Simulation summary

compound	space group	case	measured	theory	V/N [Å3/atom]
Ba$_2$ZrTiO$_6$	Fm$\bar{3}$m, No. 225	biaxial ε$_∥$ = +1.6%, (110) plane	-	rigid-ion Morse (force field)	14.0
Ca2CdSb	Amm2	-	-	LAK	31.2
rutile GeO$_2$	-	biaxial ε$_∥$ = +2%, (001) plane	unstrained GeO2 (P42/mnm): volume = 9.23 Å³/atom (diffraction)	PET-OMat-S (machine-learned potential)	10.0
Al$_2$AsSb	R3m, No. 160	uniaxial strain ε = +1% along [11$\bar{2}$0]	-	DFT (r2SCAN)	26.3
ScGeSbTe4	R3m	+1% biaxial strain in the (0001) plane	-	r2SCAN+rVV10	30.4
β-InSe	-	-	-	MACE-MPA-0+D3(BJ) (machine-learned potential)	30.4
Ir$_4$CoCu$_4$Al$_7$	Cmm2, No. 35	biaxial ε$_∥$ = -2.25%, (100) plane	-	MACE-MPA-0 (machine-learned potential)	13.1
MgCdTe$_2$	R3m, No. 160	-	-	PBE+D3(BJ)	33.8